Crystal; Symmetry; Case; Theory; Remark; Result; observed
Ag1 Cu1 O4; #38; -; GGA-PBE; -; atomic volume 10.9 Å^3/atom; -
S3 Sc4 Se3; -; atomically thin sheet; LAK; -; calculated minimum direct band gap 2.132 eV; -
GeSi7; I-42m; -; PET-MAD-S 1.6 (machine-learned potential); -; atomic volume 20.5 Å^3/atom; -
tetragonal CsO2; I4/mmm; at 4 GPa; r2SCAN meta-GGA; -; lowest q = 0 optical phonon frequency ν_opt (minus sign if imaginary) 181.3 cm^-1; -
PtCu3; Pmmm; -; GGA-PBE; -; "unit-cell edge length a 2.720 Å; lattice parameter b 3.585 Å; c 5.304 Å; crystallographic density D_x 12.38 g/cm^3; average nearest-neighbor distance ⟨d_NN⟩ 2.575 Å"; -
Al1 Cr2 Nb1 Se6; #146; biaxially strained by +1.5% in the (0001) plane; revPBE; -; net magnetic moment μ 0.40 μB/atom; -
C1 Mg1 N2; #166; -; MACE-MPA-0 (machine-learned potential); without LO-TO splitting; ω_max(Γ) 2101 cm^-1; -
Cu1 Fe2 Ni2 Pt3; #47; -; rVV10; not the ground state; net magnetic moment μ 1.03 μB/atom; -
Al2 P1 Sb1; #160; (10-10) in-plane biaxial strain of -1.5%, no out-of-plane cell relaxation; HSE06 hybrid DFT; -; calculated minimum direct band gap 1.129 eV; -
α-Ti; P63/mmc; +1.5% uniaxial strain along [1-100], other dimensions held; PET-OMAD-S (machine-learned potential); -; "strain energy 2.125 meV/atom; uniaxial stress σ (positive in tension) 2.430 GPa"; -
Cl1 Ni2 P1; #115; biaxially strained by +0.8% in the (110) plane; GGA-PBE; -; "strain energy 0.587 meV/atom; average of the two in-plane principal stresses (tension taken as positive) 0.791 GPa"; -
Al1 Ga2 Sb3; #119; -; r2SCAN meta-GGA; -; "stiffness matrix element C13 38.16 GPa; stiffness matrix element C33 86.23 GPa; stiffness matrix element C44 42.52 GPa; Poisson's ratio (Hill) 0.241; empirically estimated Vickers hardness 5.120 GPa; longitudinal wave velocity of the polycrystalline aggregate 4.429 km/s"; -
Nb1 S1 Se3 W1; -; atomically thin sheet, biaxial strain ε_∥ = +1.6%; GFN1-xTB (tight binding); -; "N(E) within ~0.2 eV of E_F 0.759 states/eV per atom; strain energy 4.238 meV/atom; mean in-plane 2D stress (positive = tensile) 1.247 N/m"; -
grattarolaite (Fe3PO7); #160; -; PET-OMat-S (machine-learned potential); not the ground state; atomic volume 12.1 Å^3/atom; volume 11.54 Å³/atom (diffraction)
CdIn2Ge2; I41/amd; -; WC; doubtful: it includes the strain energy of another functional's geometry; formation enthalpy 0.22 eV atom⁻¹; -
In1 N2 Sc1; #166; biaxially strained by +2% in the (11-20) plane; GGA-PBEsol; -; "strain energy 11.78 meV/atom; average of the two in-plane principal stresses (tension taken as positive) 7.750 GPa"; -
Br1 Cs2 I1; #225; biaxially strained by -1.6% in the (001) plane; GGA-PBEsol; -; calculated bandgap energy 4.11 eV; -
Hg5 S3 Se2; #160; -; PET-MAD-S 1.6+D3(BJ) (machine-learned potential); -; atomic volume 27.1 Å^3/atom; -
Al2 Bi1 O6 Ti1; #123; -; DFT-LDA; -; "N(E) within ~0.2 eV of E_F 0.352 states/eV per atom; near-E_F spin polarization 96.04 %; maximum spin magnetic moment on a single atom 0.936 μ_B"; -
Mg1 O2 Zn1; #59; -; r2SCAN meta-GGA; -; harmonic average of the effective mass of holes over crystal directions 1.345 m0; -
Hf1 O6 Sn1 Sr2; #12; -; AM05; doubtful; harmonic average of the effective mass of holes over crystal directions 2.056 m0; -
PbSrHf2O6; Amm2; on the lattice of BaSrHf2O6; PBE0@PBE; -; calculated bandgap energy 5.84 eV; -
C6 Ge1 Si3; #8; biaxially strained by -2.4% in the (010) plane; GGA-PBE; -; calculated bandgap energy 0.00 eV; -
Se3 Te5 W4; #156; biaxially strained by +1.6% in the (0001) plane; rev-vdW-DF2; -; lattice strain Δd/d_0 of the (0001) planes -0.746 %; -
Ge2 S5 Sb1 Sc1; -; atomically thin sheet, biaxial strain ε_∥ = -1%; GGA-PBE; -; "strain energy 1.904 meV/atom; mean in-plane 2D stress (positive = tensile) -1.931 N/m"; -
Ag5CuSn2; Pm; -; GGA-PBE; -; atomic volume 18.5 Å^3/atom; -
Co1 Mo2 S4; #12; biaxially strained by +1% in the (010) plane; GFN1-xTB (tight binding); -; atomic volume 16.2 Å^3/atom; unstrained Co1 Mo2 S4 (C2/m): volume 15.82 Å³/atom (diffraction)
Ir1 Ni1 Si2; #31; +1.5% shear deformation between [100] and [001]; DFT-LDA; -; "N(E) within ~0.2 eV of E_F 0.180 states/eV per atom; strain energy 1.128 meV/atom; shear stress τ 1.865 GPa"; -
H2 K1 Na1 Te2; #6; -; GGA-PBE; -; "crystallographic density D_x 3.044 g/cm^3; average nearest-neighbor distance ⟨d_NN⟩ 2.159 Å; unit-cell edge length a 4.668 Å; lattice parameter b 5.419 Å; c 7.024 Å; conventional unit cell angle β 101.3 °"; -
wurtzite CdTe; #186; biaxially strained by +2% in the (11-20) plane; SevenNet-l3i5+D3(BJ) (machine-learned potential); -; atomic volume 35.4 Å^3/atom; unstrained CdTe (F-43m): volume 34.01 Å³/atom (diffraction)
N4 Nb1 Ti3; #123; uniaxial [110] strain of +2.4%; GFN1-xTB (tight binding); -; atomic volume 8.6 Å^3/atom; -
anti-CdCl2-type Cs2O; -; biaxially strained by +2% in the (0001) plane; AM05; -; "strain energy 2.620 meV/atom; average of the two in-plane principal stresses (tension taken as positive) 0.569 GPa"; -